Crystal & Space group & Theory & Remark & Result & observed \\
\hline
SrI2 & Pnma & the RPA on formation and cohesion (on r²SCAN's orbitals) & - & RPA cohesive energy 3.27 eV/atom; formation energy E_f at the RPA level -1.97 eV/atom & SrI2 (Pbca): cohesive energy = 225.5 kcal/mol, or 3.26 eV per atom, formation enthalpy = -558.1 kJ/mol (298 K) \\
In9Rh4Y11 & Cmmm & r²SCAN & - & ΔEf -0.78 eV/atom & - \\
C14 Fe2Sc & - & r²SCAN & - & volume 14.6 Å³ per atom & Fe2Sc (Fd-3m): volume = 14.53 Å³/atom (diffraction) \\
Al3Mn4 & C2/m & r²SCAN & - & volume 14.4 Å³ per atom & - \\
Re2MoTi & Fm-3m & r²SCAN & - & density 14.23 g cm⁻³; decomposition energy ΔEd (compound minus competing phases) -30 meV/atom; cohesive energy of the solid 6.69 eV/atom; electronic density of states at the Fermi level N(EF) 0.32 per eV per atom & - \\
SnGeO4 & I-4 & r²SCAN & - & volume 18.8 Å³ per atom & - \\
ScIn & P4/mmm & r²SCAN & - & ΔEf -0.56 eV/atom & - \\
triclinic nickel(II) metavanadate & - & r²SCAN+U & without LO-TO splitting & highest Γ-point phonon frequency 1004 cm⁻¹ & - \\